Calculations on cesium hexafluoroantimonate (CsSbF$_{6}$) (space group F$\bar{4}$3m, #216) with PBE0 yield a V/N of 26.3 Å^3/atom. Measurements on CsSbF6 (R-3) find a volume of 18.62 Å³/atom (diffraction). With r2SCAN, we obtain for Li$_{4}$NiCu$_{7}$Si$_{4}$ (space group P$\bar{4}$3m, #215) a V/N of 11.4 Å^3/atom. Calculations on La$_{3}$NI$_{3}$ (space group P$\bar{3}$1m, #162) with r²SCAN+rVV10 yield a V/N of 32.8 Å^3/atom. Calculations on HoAgF$_{4}$ (space group I4$_{1}$/amd, #141) with r2SCAN yield a V/N of 13.9 Å^3/atom. With r2SCAN, we obtain for Nb$_{2}$Re (space group P$\bar{3}$m1, #164) (non-spin-polarized) a V/N of 16.6 Å^3/atom. Calculations on MnV$_{4}$N$_{5}$ (space group C2, #5) with r2SCAN yield a V/N of 8.5 Å^3/atom. With r2SCAN, we obtain for Ir$_{2}$BeGa (space group Fm$\bar{3}$m, #225) (non-spin-polarized) a V/N of 12.4 Å^3/atom. With PBE0, we obtain for barium thorate (BaThO$_{3}$) (space group Imma, #74) a V/N of 18.2 Å^3/atom. Measurements on BaThO3 (Pm-3m) find a volume of 17.98 Å³/atom (diffraction). Calculations on KHg$_{3}$ (space group P6$_{3}$/mmc, #194) with r2SCAN yield a V/N of 29.9 Å^3/atom. Calculations on Na$_{2}$HgF$_{6}$ (space group P$\bar{1}$, #2) with r2SCAN yield a V/N of 14.5 Å^3/atom. Calculations on Ca2SnBr6 (space group P-3m1) with r²SCAN+rVV10 yield a V/N of 32.7 Å^3/atom. With r²SCAN+rVV10, we obtain for CuHgSCl (space group P2/m, #10) a V/N of 21.4 Å^3/atom. Experiment gives CuHgSCl (Pbam) a volume of 22.36 Å³/atom (diffraction).